Computed values

In the lab, unstrained TaC (Fm-3m) shows a plasma energy of 7.9 eV (fit to optical phase data). DFT-r2SCAN gives rock-salt TaC in Fm-3m (+4.5% uniaxial strain along [110]) an electronic density of states near the Fermi level (within about 0.2 eV) of 0.308 states/eV per atom, an average v_F of 9.659 10⁵ m/s, a Drude ħω_p (rms average over x, y and z) of 8.298 eV, a bulk resistivity × MFP, directional mean of 7.083 10⁻¹⁶ Ω m² and a uniaxial normal stress (compression negative) of 20.41 GPa.

HISS predicts that Zn2Cd2MgO5 in R3m (+1% biaxial strain in the (10-10) plane) has a calculated E_g (direct) of 2.583 eV, an elastic strain energy of 1.552 meV atom⁻¹ and an average in-plane stress (tensile positive) of 1.878 GPa.

PBEsol+DMFT gives AuPtRhY in Pmmm a largest persistent d-electron local moment in the paramagnet of 0.144 Bohr magnetons, a largest instantaneous d-shell moment m_inst of 1.175 Bohr magnetons and a quasiparticle mass renormalisation of 1.137.

LAK gives TaSnS3Se in P3m1 (remark: doubtful: it includes the strain energy of another functional's geometry) an E_form of -0.72 eV per atom.

PET-OMat-S (machine-learned potential) predicts that Ti3NbCu2 in P4/mmm has a G_H of 22.84 GPa, an isotropic Young's modulus in the Voigt–Reuss–Hill (VRH) scheme of 64.49 GPa, an elastic constant C11 of 137.9 GPa, an elastic constant C12 of 133.4 GPa, an elastic constant C13 of 102.7 GPa and an elastic constant C33 of 147.2 GPa.

r2SCAN+rVV10 predicts that Mo3Mn3Ir3SiGe2 in Imm2 (remark: doubtful) has a V/N of 13.7 Å³ per atom.

DFT-PBEsol gives GaInCr2O8 in Imm2 (remark: without LO-TO splitting) a maximum zone-center phonon frequency (no LO-TO splitting) of 749 cm-1.

DFT-r2SCAN predicts that InHI in Immm (remark: doubtful: it relaxed to a cell whose proportions differ from the given one's by over 8%) has a V/N of 33.9 Å³ per atom.

Measurements on unstrained TiSrO3 (cubic perovskite, Pm-3m) find a smallest direct gap of 3.75 eV. r2SCAN+D3(BJ)-ATM gives TiSrO3 in P21/m (-1.5% uniaxial strain along [001]) a calculated E_g (direct) of 4.609 eV.

DFT-r2SCAN gives BaPt2In2 in I4/mmm (at 3 GPa) an electronic density of states near the Fermi level (within about 0.2 eV) of 0.548 states/eV per atom.

DFT-PBEsol gives Ba3SrLi3AgAs4 in Cm an E_form of -0.96 eV per atom.

HSE03+SOC gives Cu3AgY2 in P4mm an electronic density of states near the Fermi level (within about 0.2 eV) of 0.293 states/eV per atom.

DFT-PBEsol gives Hg2AgBSe4 in I-4 (-0.8% biaxial strain in the (001) plane) a lowest optical phonon frequency at Γ (imaginary shown as negative) of 16.21 cm-1.

DFT-HSE06 predicts that Sn2NiBaGe in I4mm has a calculated band gap E_g of 0.00 eV.

DFT-PBEsol gives SnHgAgCuS4 in I-4 (+1.5% biaxial strain in the (001) plane) an elastic strain energy of 1.707 meV atom⁻¹ and an average in-plane stress (tensile positive) of 0.823 GPa.

DFT-PBEsol gives AsTaO4 in I41/a an E_form of -1.95 eV per atom.